Simulation summary

- ferroelectric LiNbO₃, (101̄0) biaxial strain, ε∥ = -1.5%, ε⊥ = 0: DFT-PBEsol (remark: without LO-TO splitting) highest optical phonon frequency at Γ 889 1/cm [experimental value: unstrained LiNbO3 (R-3): highest zone-centre phonon 738 cm⁻¹ (powder, Raman scattering)]
- ferroelectric orthorhombic ZrO₂: DFT-PBE (remark: without LO-TO splitting) highest optical phonon frequency at Γ 698 1/cm [experimental value: ZrO2 (monoclinic, P21/c): highest zone-centre phonon 757 cm⁻¹ (highest Raman-active mode, Raman spectroscopy)]
- Zn₂SeTe (P3m1), [0001] axis strained uniaxially by +2%: Stillinger-Weber (force field) (remark: without LO-TO splitting) highest optical phonon frequency at Γ 312 1/cm
- SnGeO4 (Cmmm), +3% biaxial strain in the (001) plane, other dimensions held: SevenNet-l3i5 (machine-learned potential) (remark: without LO-TO splitting) highest optical phonon frequency at Γ 688 1/cm
- NaTl (Fd-3m): PET-OMat-S (machine-learned potential) (remark: without LO-TO splitting) highest optical phonon frequency at Γ 145 1/cm
- Ta2NbMoC4 (C2/m): MACE-MPA-0 (machine-learned potential) (remark: without LO-TO splitting) highest optical phonon frequency at Γ 650 1/cm
- CoCu (P6̄m2): SevenNet-l3i5 (machine-learned potential) (remark: without LO-TO splitting) highest optical phonon frequency at Γ 294 1/cm
- Cd₃SSe₂ (I4̄m2): DFT-PBEsol (remark: without LO-TO splitting) highest optical phonon frequency at Γ 258 1/cm
- GaSb₃As₄ (R3m): MACE-MPA-0 (machine-learned potential) (remark: without LO-TO splitting) highest optical phonon frequency at Γ 228 1/cm
- MgZnSiO₄ (I2₁2₁2₁): rigid-ion Morse (force field) (remark: without LO-TO splitting) highest optical phonon frequency at Γ 901 1/cm
- CdHgSe₂ (P4̄m2): Stillinger-Weber (force field) (remark: without LO-TO splitting) highest optical phonon frequency at Γ 243 1/cm
- InBNSb (P3m1), +1.2% isotropic strain within the (0001) plane: PET-MAD-S 1.6 (machine-learned potential) (remark: without LO-TO splitting) highest optical phonon frequency at Γ 878 1/cm